First-principles data

Cr2GeN (space group P6_3/mmc, #194)
functional: PBEsol
mean atomic volume: 10.8 Å³ per atom

TiSn2 (space group Fddd, #70)
functional: HSE06
mean atomic volume: 22.2 Å³ per atom

VCu7 (space group Fm-3m, #225)
functional: PBEsol
remark: without LO-TO splitting
highest optical phonon frequency at Γ: 285 cm⁻¹

La3FeGaS7 (space group P6_3, #173), AFM, alternating (0001) planes
functional: PBEsol
remark: doubtful: the cells may be in different spin or electronic states, so their differences needn't come from the stated change
relative energy vs. the run started from ferromagnetic order: 83.56 meV per Fe atom

Mn3PtPdNi7 (space group Fmmm, #69)
functional: PBEsol
crystallographic density Dx: 10.45 g/cc
⟨dNN⟩: 2.509 angstrom
a-axis length: 7.190 angstrom
lattice constant b: 7.196 angstrom
unit-cell parameter c: 21.56 angstrom
mean distance between the manganese site and the 12 closest atoms: 2.543 angstrom

SiSb4Te7 (space group P-3m1, #164), +2.4% isotropic strain within the (0001) plane
functional: rev-vdW-DF2
mean atomic volume: 31.9 Å³ per atom

CrIr5 (space group Cmmm, #65), spin spiral, turn angle 120°
functional: WC
remark: doubtful: it includes the strain energy of another functional's geometry
total energy with respect to the solution started from parallel spins: 63.47 meV per Cr atom

TiNiCu2 (space group P2_1/m, #11)
functional: LDA
remark: doubtful: it includes the strain energy of another functional's geometry
energy per atom referenced to the P4/nmm structure: 40.05 meV atom⁻¹

Sn3Te4 (space group R-3m, #166), with the lattice vectors of Pt3Te4
functional: r2SCAN+rVV10
⟨dNN⟩: 2.802 angstrom
mean distance between the tin site and the 6 closest atoms: 2.816 angstrom

AgCu2GaTe4 (space group I-42m, #121)
functional: PBEsol
DOS near EF (about ±0.2 eV): 0.585 states/eV per atom

NbZrInC (space group P-3m1)
functional: SevenNet-l3i5 (machine-learned potential)
formation energy from the elements: -0.58 eV atom⁻¹

Ni4Sn3In (space group Cm)
functional: PBEsol
formation energy from the elements: -0.25 eV atom⁻¹

MoAs2 (space group Cmc21), at 3 GPa
functional: PET-OMat-S (machine-learned potential)
mean atomic volume: 16.9 Å³ per atom
experiment: MoAs2 (C2) at ambient pressure: volume = 16.77 Å³/atom (diffraction)

B8 magnesium telluride
functional: M06-SX
effective mass of electrons: 0.27 m_0

Mn2Se3 (space group R-3c, #167)
functional: r²SCAN
DOS near EF (about ±0.2 eV): 0.645 states/eV per atom
highest spin moment of any atom: 3.809 Bohr magnetons

La5YSe4 (space group I4/m, #87)
functional: PET-OMat-S (machine-learned potential)
lowest optical-branch frequency at the BZ center (negative for an imaginary mode): 18.46 cm⁻¹

In8AlGaAs10 (space group Cm, #8), +2% uniaxial deformation along [010]
functional: r²SCAN
computed lowest direct bandgap: 0.223 eV

RbAsS3 (space group Immm, #71)
functional: PBEsol
mean atomic volume: 28.0 Å³ per atom

TaMoCN (space group P3m1, #156)
functional: r²SCAN
DOS near EF (about ±0.2 eV): 0.261 states/eV per atom

Ta2RuCo3Ni2 (space group Cmmm)
functional: PBEsol
vL (polycrystal): 5.823 km s⁻¹
transverse acoustic velocity vT in polycrystalline form: 3.203 km s⁻¹
θD from elastic constants: 461.8 K

Ag3AuZn (space group C2/c, #15)
functional: HSE06
computed energy gap: 0.00 eV

Mg2FeH6 (magnesium iron hexahydride) (space group Fm-3m, #225)
functional: PET-OMat-S (machine-learned potential)
mean atomic volume: 7.3 Å³ per atom
experiment: volume = 7.38 Å³/atom (diffraction)

Sb2S2Te (space group I4/mmm, #139)
functional: r2SCAN-L
DOS near EF (about ±0.2 eV): 0.354 states/eV per atom

In4PAsSb2 (space group C2)
functional: HSE06
computed energy gap: 0.48 eV